First-principles data

1. ZnTe: PBEsol Hill shear modulus 24.19 GPa, VRH-averaged elastic modulus E 62.61 GPa, C11 71.63 GPa, C12 40.26 GPa, C44 32.34 GPa; vs measured: shear modulus = 23.4 GPa, Young's modulus = 61 GPa (literature aggregate value), C11 = 71.3 GPa (300 K), C12 = 40.7 GPa (300 K), C44 = 32.1 GPa